DFT results

According to GGA-PBEsol, hexagonal calcium gold arsenide (CaAuAs) [#194] has a G<sub>Hill</sub> of 33.43 GPa, a polycrystalline Young's modulus (Hill) of 86.43 GPa, a second-order elastic constant C<sub>11</sub> of 164.8 GPa, a second-order elastic constant C<sub>12</sub> of 90.73 GPa, a second-order elastic constant C<sub>13</sub> of 28.00 GPa and a second-order elastic constant C<sub>33</sub> of 77.59 GPa.
According to GGA-PBE, CuPt-ordered InAs<sub>0.5</sub>Sb<sub>0.5</sub> has a G<sub>Hill</sub> of 21.08 GPa, a polycrystalline Young's modulus (Hill) of 54.06 GPa, a second-order elastic constant C<sub>11</sub> of 72.72 GPa, a second-order elastic constant C<sub>12</sub> of 27.50 GPa, a second-order elastic constant C<sub>13</sub> of 22.91 GPa and a second-order elastic constant C<sub>33</sub> of 79.92 GPa.
At the PET-MAD-S 1.6 (machine-learned potential) level, CuPt-ordered Ga2PAs [R3m] (on the lattice of Al2PAs) shows a G<sub>Hill</sub> of 44.19 GPa, a polycrystalline Young's modulus (Hill) of 108.6 GPa, a second-order elastic constant C<sub>11</sub> of 133.5 GPa, a second-order elastic constant C<sub>12</sub> of 37.28 GPa, a second-order elastic constant C<sub>13</sub> of 29.13 GPa and a second-order elastic constant C<sub>33</sub> of 143.3 GPa.
At the LAK level, cubic perovskite lithium barium hydride shows a G<sub>Hill</sub> of 39.42 GPa, a polycrystalline Young's modulus (Hill) of 88.89 GPa, a second-order elastic constant C<sub>11</sub> of 87.30 GPa, a second-order elastic constant C<sub>12</sub> of 16.01 GPa and a second-order elastic constant C<sub>44</sub> of 42.16 GPa.
According to PET-OMat-S (machine-learned potential), hexagonal tungsten molybdenum nitride (W<sub>5</sub>MoN<sub>6</sub>) [#187] has a G<sub>Hill</sub> of 134.4 GPa, a polycrystalline Young's modulus (Hill) of 358.9 GPa, a second-order elastic constant C<sub>11</sub> of 609.3 GPa, a second-order elastic constant C<sub>12</sub> of 220.3 GPa, a second-order elastic constant C<sub>13</sub> of 258.7 GPa and a second-order elastic constant C<sub>33</sub> of 563.6 GPa.
According to SevenNet-l3i5 (machine-learned potential), rhombohedral Ga<sub>2</sub>CO [#160] has a G<sub>Hill</sub> of 58.12 GPa, a polycrystalline Young's modulus (Hill) of 151.9 GPa, a second-order elastic constant C<sub>11</sub> of 270.1 GPa, a second-order elastic constant C<sub>12</sub> of 138.9 GPa, a second-order elastic constant C<sub>13</sub> of 62.80 GPa and a second-order elastic constant C<sub>33</sub> of 172.1 GPa.
According to PBE+D3(BJ), tetragonal ordered AlAs<sub>0.5</sub>Sb<sub>0.5</sub> [#115] (keeping the Ga<sub>2</sub>AsSb lattice) has a G<sub>Hill</sub> of 33.99 GPa, a polycrystalline Young's modulus (Hill) of 85.85 GPa, a second-order elastic constant C<sub>11</sub> of 112.7 GPa, a second-order elastic constant C<sub>12</sub> of 23.67 GPa and a second-order elastic constant C<sub>13</sub> of 44.85 GPa.
At the PET-OMat-S (machine-learned potential) level, 4H-gold shows a G<sub>Hill</sub> of 9.88 GPa, a polycrystalline Young's modulus (Hill) of 28.92 GPa, a second-order elastic constant C<sub>11</sub> of 148.9 GPa, a second-order elastic constant C<sub>12</sub> of 132.3 GPa, a second-order elastic constant C<sub>13</sub> of 120.8 GPa and a second-order elastic constant C<sub>33</sub> of 146.5 GPa. Experimentally, Au (Fm-3m) has a shear modulus of 27.6 GPa (polycrystal, wire, torsional vibration). Experimentally, Au (fcc, Fm-3m) has a Young's modulus of 78 GPa.
At the PBE+D3(BJ) level, orthorhombic InGaPSb [#25] shows a G<sub>Hill</sub> of 29.37 GPa, a polycrystalline Young's modulus (Hill) of 75.12 GPa, a ν<sub>VRH</sub> of 0.279, a Vickers hardness H<sub>V</sub> from an empirical formula of 4.435 GPa, a longitudinal wave speed c<sub>L</sub> in a polycrystal of 4.320 km s⁻¹ and a v<sub>t</sub> (polycrystal) of 2.392 km s⁻¹.
At the MACE-MPA-0 (machine-learned potential) level, tetragonal manganese zinc oxide (MnZnO<sub>2</sub>) [#141] shows a G<sub>Hill</sub> of 57.98 GPa, a polycrystalline Young's modulus (Hill) of 156.2 GPa, a second-order elastic constant C<sub>11</sub> of 213.4 GPa, a second-order elastic constant C<sub>12</sub> of 138.7 GPa, a second-order elastic constant C<sub>13</sub> of 147.5 GPa and a second-order elastic constant C<sub>33</sub> of 239.4 GPa.
According to SevenNet-l3i5+D3(BJ) (machine-learned potential), Mg4CaO5 [Immm] has a G<sub>Hill</sub> of 99.34 GPa, a polycrystalline Young's modulus (Hill) of 241.1 GPa, a ν<sub>VRH</sub> of 0.213, a longitudinal wave speed c<sub>L</sub> in a polycrystal of 8.806 km s⁻¹, a v<sub>t</sub> (polycrystal) of 5.316 km s⁻¹ and a Debye temperature from elastic constants of 805.1 K.
According to SevenNet-0+D3(BJ) (machine-learned potential), orthorhombic magnesium indium aluminum oxide (MgInAlO<sub>4</sub>) [#74] has a G<sub>Hill</sub> of 66.08 GPa and a polycrystalline Young's modulus (Hill) of 173.5 GPa.
At the optB88-vdW level, antifluorite magnesium germanide (keeping the Mg<sub>2</sub>Si lattice) shows a G<sub>Hill</sub> of 45.22 GPa, a polycrystalline Young's modulus (Hill) of 106.0 GPa, a second-order elastic constant C<sub>11</sub> of 115.2 GPa, a second-order elastic constant C<sub>12</sub> of 23.04 GPa and a second-order elastic constant C<sub>44</sub> of 44.66 GPa. As measured, unstrained Mg2Ge (Fm-3m) has a shear modulus of 46.8 GPa (Voigt average from measured stiffnesses), a C11 of 118 GPa (single crystal, 298 K, adiabatic), a C12 of 23 GPa (single crystal, 298 K, adiabatic) and a C44 of 46.5 GPa (sound velocities).
According to GGA-PBE, hexagonal gallium nitride has a G<sub>Hill</sub> of 101.4 GPa, a polycrystalline Young's modulus (Hill) of 253.3 GPa, a second-order elastic constant C<sub>11</sub> of 311.5 GPa, a second-order elastic constant C<sub>12</sub> of 109.5 GPa and a second-order elastic constant C<sub>13</sub> of 78.10 GPa. When GaN (P63mc) is measured, the shear modulus is 121 GPa (wurtzite, single crystal, indentation), the Young's modulus is 294 GPa, the C11 is 390 GPa (single crystal, 300 K), the C12 is 145 GPa (wurtzite) and the C13 is 106 GPa (wurtzite, single crystal, bulk).
According to PET-OMat-S (machine-learned potential), NbSiC2 [P63mc] has a G<sub>Hill</sub> of 77.70 GPa, a polycrystalline Young's modulus (Hill) of 204.3 GPa, a second-order elastic constant C<sub>11</sub> of 327.0 GPa, a second-order elastic constant C<sub>12</sub> of 128.5 GPa, a second-order elastic constant C<sub>13</sub> of 83.72 GPa and a second-order elastic constant C<sub>33</sub> of 409.8 GPa.
At the MACE-MPA-0 (machine-learned potential) level, trigonal In<sub>4</sub>Al<sub>2</sub>P<sub>3</sub>Sb<sub>3</sub> [#156] shows a G<sub>Hill</sub> of 22.18 GPa, a polycrystalline Young's modulus (Hill) of 58.57 GPa, a second-order elastic constant C<sub>11</sub> of 90.38 GPa, a second-order elastic constant C<sub>12</sub> of 39.62 GPa, a second-order elastic constant C<sub>13</sub> of 34.17 GPa and a second-order elastic constant C<sub>33</sub> of 93.11 GPa.
According to PET-OMat-S (machine-learned potential), FeTaO2Te2 [P2/m] has a G<sub>Hill</sub> of 31.50 GPa, a polycrystalline Young's modulus (Hill) of 85.70 GPa, a max. Γ phonon freq. (computed cell) of 575.2 cm-1, a ν<sub>VRH</sub> of 0.360, a longitudinal wave speed c<sub>L</sub> in a polycrystal of 4.322 km s⁻¹ and a v<sub>t</sub> (polycrystal) of 2.019 km s⁻¹.
At the r²SCAN level, tetragonal ZrSF<sub>2</sub> [#123] shows a G<sub>Hill</sub> of 43.71 GPa, a polycrystalline Young's modulus (Hill) of 113.9 GPa, a second-order elastic constant C<sub>11</sub> of 235.3 GPa, a second-order elastic constant C<sub>12</sub> of 11.46 GPa and a second-order elastic constant C<sub>13</sub> of 14.23 GPa.
According to EAM (force field), hexagonal close-packed aluminum has a G<sub>Hill</sub> of 31.19 GPa, a polycrystalline Young's modulus (Hill) of 82.98 GPa, a second-order elastic constant C<sub>11</sub> of 130.9 GPa, a second-order elastic constant C<sub>12</sub> of 62.38 GPa, a second-order elastic constant C<sub>13</sub> of 53.44 GPa and a second-order elastic constant C<sub>33</sub> of 133.0 GPa. Experimentally, Al (Fm-3m) has a shear modulus of 26 GPa (bulk). Experimentally, Al (face-centered cubic, Fm-3m) has a Young's modulus of 71 GPa.
At the MACE-MPA-0+D3(BJ) (machine-learned potential) level, monoclinic arsenic triselenide [#12] shows a G<sub>Hill</sub> of 14.70 GPa, a polycrystalline Young's modulus (Hill) of 36.25 GPa and a ν<sub>VRH</sub> of 0.233. When As2Se3 (amorphous) is measured, the shear modulus is 7 GPa (solid-like (unrelaxed) modulus of the glass). When As2Se3 (amorphous, glass) is measured, the Young's modulus is 18.3 GPa and the Poisson's ratio is 0.288.
According to PET-OMAD-S (machine-learned potential), rhombohedral intermetallic PtAgRh<sub>3</sub> [#160] has a G<sub>Hill</sub> of 97.04 GPa, a polycrystalline Young's modulus (Hill) of 255.1 GPa, a second-order elastic constant C<sub>11</sub> of 406.0 GPa, a second-order elastic constant C<sub>12</sub> of 166.3 GPa, a second-order elastic constant C<sub>13</sub> of 139.2 GPa and a second-order elastic constant C<sub>33</sub> of 368.4 GPa.
According to r²SCAN, MgTi2O4 [Fd-3m] (remark: doubtful) has a G<sub>Hill</sub> of 56.82 GPa, a polycrystalline Young's modulus (Hill) of 154.1 GPa, a second-order elastic constant C<sub>11</sub> of 244.9 GPa, a second-order elastic constant C<sub>12</sub> of 145.3 GPa, a second-order elastic constant C<sub>44</sub> of 62.04 GPa and a ν<sub>VRH</sub> of 0.356.
At the MACE-MPA-0 (machine-learned potential) level, monoclinic intermetallic Ag<sub>2</sub>CoSn [#6] shows a G<sub>Hill</sub> of 20.86 GPa and a polycrystalline Young's modulus (Hill) of 57.42 GPa.
At the PET-OMat-S (machine-learned potential) level, orthorhombic manganese iron germanide (MnFe<sub>3</sub>Ge<sub>8</sub>) [#21] shows a G<sub>Hill</sub> of 71.00 GPa and a polycrystalline Young's modulus (Hill) of 175.1 GPa.